When monoclinic Cs2CaZn2S4 (C2/m, monoclinic) (+2% uniaxial strain parallel to [010]) is calculated with DSH+SOC, the theoretical band gap is 4.5 eV.
We ran HSE06 on NpNi2 (R-3m) (+1.5% uniaxial strain along [0001]) and found that its theoretical band gap is 0.0 eV.
When orthorhombic Ti2NbMoS8 (Pmm2, orthorhombic) (-1% uniaxial strain parallel to [100]) is calculated with mBEEF, the theoretical band gap is 0.0 eV.
We ran WC on monoclinic MgZnSn2P4O16 (C2/m, monoclinic) and found that its theoretical band gap is 2.7 eV.
When K4WO5 (I4) is calculated with PBEsol, the theoretical band gap is 3.4 eV.
We ran r2SCAN on cadmium silicon diphosphide chalcopyrite (-0.8% uniaxial strain parallel to [110]) and found that its theoretical band gap is 1.6 eV. In the lab, unstrained CdSiP2 (I-42d) shows a band gap of 2.2 eV.
When monoclinic AgCd2GaO4 (C2, monoclinic) is calculated with HSE06, the theoretical band gap is 1.1 eV.
We ran BEEF-vdW on orthorhombic molybdic anhydride (MoO3) (Cmcm, orthorhombic) (remark: doubtful: it relaxed to a cell whose proportions differ from the given one's by over 8%) and found that its theoretical band gap is 0.1 eV. Measurements on MoO3 (orthorhombic alpha-MoO3, Pnma) find a band gap of 3.2 eV.
We ran HSE06+D3(BJ) on orthorhombic ZrSeTe (Immm, orthorhombic) (under an applied pressure of 4.5 GPa) and found that its theoretical band gap is 0.0 eV.
We ran PBEsol on orthorhombic MgLi2SiS2Se2 (Fmm2, orthorhombic) and found that its theoretical band gap is 2.3 eV.
When monoclinic C6H4N2Se (P21/c, monoclinic) (under an applied pressure of 1.5 GPa) is calculated with HSE06+D3(BJ), the theoretical band gap is 4.2 eV.
We ran vdW-DF-cx on tetragonal MnCo3Fe2Ni2 (P-4m2, tetragonal) (cell parameters taken from MnCo3Pt2Ni2) and found that its theoretical band gap is 0.0 eV.
We ran r2SCAN on orthorhombic NiCu3 (Pmm2, orthorhombic) (cell parameters taken from AuCu3) and found that its theoretical band gap is 0.0 eV. In experiments on unstrained Cu0.75Ni0.25 (alloy, Fm-3m), the band gap is 0 eV (metallic, no gap).
We ran PBE0 on monoclinic MoPt2Se5Te (Cm, monoclinic) and found that its theoretical band gap is 1.0 eV.
We ran r2SCAN+rVV10 on alpha-plumbous oxide (P4/nmm, tetragonal) (-2% uniaxial strain parallel to [110]) and found that its theoretical band gap is 1.4 eV. Experiment gives unstrained PbO (α-PbO litharge, tetragonal, P4/nmm) a band gap of 1.92 eV.
When trigonal CaSn2Te3 (P-3m1, trigonal) (under biaxial strain of -1% in the (0001) plane) is calculated with BEEF-vdW, the theoretical band gap is 0.8 eV.
When VPt2S6 (R-3) (spins alternating (0001) planes) is calculated with mBEEF, the theoretical band gap is 0.0 eV.
We ran optB88-vdW on orthorhombic C4H11NO2Te (Pmn21, orthorhombic) (under an applied pressure of 3 GPa) and found that its theoretical band gap is 2.6 eV.
When Cu2Ag (P63/mmc) is calculated with HSE06, the theoretical band gap is 0.0 eV.
We ran HSE06 on rhombohedral SnGe11Si2 (R3m, rhombohedral) (under an applied pressure of 6 GPa) and found that its theoretical band gap is 0.5 eV.
When monoclinic Au2ZnSiS2Te2 (C2, monoclinic) is calculated with rMGGAC, the theoretical band gap is 1.9 eV.
We ran PBE0 on cubic ordered HgS0.25Te0.75 (P-43m, cubic) and found that its theoretical band gap is 0.4 eV.
When tetragonal MgBeZn2Se4 (I-42m, tetragonal) is calculated with HSE06, the theoretical band gap is 3.1 eV.
We ran r2SCAN+D3(BJ) on rhombohedral ordered MoS1.5Se0.5 (R3m, rhombohedral) and found that its theoretical band gap is 0.2 eV. Measurements on MoS1.5Se0.5 (alloy, P63/mmc) find an optical gap of 1.79 eV (1 layer, photoluminescence).